## Mg7CuSi4 (Pm), far pair
PBEsol results
remark: doubtful
pair interaction energy (negative = attractive): -0.082 eV

## In2Pt3 (P6_3/mmc), Lu_In center (site 1 of 3), substitution level 1/16
PBEsol results
electronic density of states near the Fermi level (within about 0.4 eV): 0.217 states/eV per atom

## Cs4Ca4AsPSb2 (I4mm)
PBEsol results
E_f: -0.83 eV atom⁻¹

## Zr4AlN3 (P63/mmc), neutral N vacancy (site 1 of 2), 48-atom cell, from the pure elements
PET-MAD-S 1.6 (machine-learned potential) results
defect formation energy: 3.12 eV

## orthorhombic LaYO3 (Pnma), (100) surface, 12.1 Å film
PBEsol results
specific surface energy: 1.02 J m-2

## corundum-type titanium sesquioxide
PBEsol results
a-axis length: 5.040 Å
lattice parameter c: 13.87 Å
density: 4.692 g/cm³
mean nearest-neighbour distance: 1.999 Å
mean interatomic distance between titanium and its 6 nearest neighbouring atoms: 2.026 Å
expt.: a = 5.157, c = 13.61 Å (corundum, 296 K, X-ray diffraction), density 4486 kg/m³ (corundum, calculated density)

## AuCsI4O12 (C2), V_O^× center (site 4 of 6), 36 atoms/cell
B3LYP results
calculated maximum gap around the Fermi energy: 2.587 eV
calculated electronic gap between occupied and empty levels: 2.587 eV
expt.: undoped AuCsI4O12 (C2): band gap 2.6 eV

## Ca3SnSe4, (110) film, about 12 Å thick ({100} on the underlying cubic axes)
HISS results
electron affinity: 2.43 eV

## GePdPt (P4/nmm), O_i^× center, supercell size: 24 atoms, reference: pure elements
SevenNet-0 (machine-learned potential) results
defect formation energy: -0.28 eV

## RhSbY(110) surface (F-43m), 11.4 Å thick
N12 results
electronic density of states near the Fermi level (within about 0.2 eV): 0.776 states/eV per atom

## In2Se (indium(I) selenide) (P6_3/mmc), V_In^× center, In-rich environment, 24 atoms per supercell
optB88-vdW results
defect formation energy: 0.10 eV

## La5O12Sn2 (C2/m), V_Sn^× center, 38 atoms/cell
mBEEF results
electronic density of states near the Fermi level (within about 0.4 eV): 0.883 states/eV per atom

## Al3Ir2NiY3 (P31m)
r²SCAN results
electronic density of states near the Fermi level (within about 0.4 eV): 0.575 states/eV per atom

## Cu4MnSe4 (I-42m)
PET-OMat-S (machine-learned potential) results
C44: 25.16 GPa
νH: 0.343
speed of sound (longitudinal, polycrystalline): 3.942 km/s
transverse elastic wave velocity in the polycrystal: 1.928 km/s
Debye characteristic temperature from elastic data: 238.5 K

## Co3MoNi4 (I4/mmm)
EAM (force field) results
modulus of rigidity (Hill average): 49.45 GPa
polycrystalline Young's modulus (Hill): 134.6 GPa
C11: 178.8 GPa
C12: 159.2 GPa
C13: 149.9 GPa
C33: 181.8 GPa

## HfCoNiIn (F-43m)
PET-OMat-S (machine-learned potential) results
E_f: -0.33 eV atom⁻¹

## Bi2RhZr6 (P-62m)
HSE06 results
electronic density of states near the Fermi level (within about 0.4 eV): 0.560 states/eV per atom

## As2InSr2(100) surface (Cmc2_1), 6.5 Å thick
r²SCAN results
electronic density of states near the Fermi level (within about 0.2 eV): 0.275 states/eV per atom

## AlBi2O6Sc (R3)
PBEsol results
CBM effective mass: 0.56 m_e

## La3AgAl3Ge2 (P-62m), (10-10) surface, 6.3 Å film
PBEsol results
electronic density of states near the Fermi level (within about 0.2 eV): 0.417 states/eV per atom

## CaIn2Pd4, (100) thin film, around 12 Å in thickness, indices relative to the ordered structure's axes, outermost Ca exchanged for Ba
HSE06 results
calculated band gap Eg: 0.00 eV

## Cu2GeHgSe2Te2 (Fmm2)
HSE06 results
remark: doubtful
calculated lowest direct band-gap energy E_dir: 0.311 eV

## C3Ca2 (Pnnm)
r²SCAN results
Debye characteristic temperature from elastic data: 307.9 K

## Zr2AuAg (I4/mmm), Cd substituting for Au, 1 in 8
HSE06 results
energy of substitution: 0.78 eV

## Ba2SrS3 (P-3m1), (10-10) surface, 15.2 Å film
AM05 results
ionisation energy: 3.14 eV

## CrMnRuSb (F-43m)
rMS-RPBEl results
electronic density of states near the Fermi level (within about 0.4 eV): 0.581 states/eV per atom
spin polarization near the Fermi level: 25.81 %
largest on-site spin moment: 3.891 μB

## As2Ba3La3PSe3 (Cm)
PBEsol results
remark: doubtful
static relative permittivity: 24.2

## Ni (nickel), (110) surface, 6.1 Å thick
PBEsol results
electronic density of states near the Fermi level (within about 0.2 eV): 1.760 states/eV per atom
spin polarization near the Fermi level: -79.64 %
largest on-site spin moment: 0.745 μB

## AgScSe4Zr (Imma), V_Zr^× center, 28 atoms/cell
MS1 results
calculated maximum gap around the Fermi energy: 0.423 eV
calculated electronic gap between occupied and empty levels: 0.000 eV

## HfSeTe (Pm), 2D sheet, 2L
HSE12s results
remark: doubtful
electron affinity: 4.84 eV

## AuBaMg2, (001) thin film, around 13 Å in thickness, indices relative to the ordered structure's axes, outermost Mg exchanged for In
HSEsol results
calculated band gap Eg: 0.00 eV

## FeN3Pt3Ti6V2 (C2/m)
MACE-MPA-0 (machine-learned potential) results
modulus of rigidity (Hill average): 81.20 GPa
polycrystalline Young's modulus (Hill): 214.4 GPa
ω_max(Γ) of the simulation cell: 625.7 cm^-1
excess enthalpy over a mechanical mixture of P4/mmm Ti2VPtN and P4/mmm Ti2FePtN: 7.016 meV per atom
νH: 0.320
speed of sound (longitudinal, polycrystalline): 5.777 km/s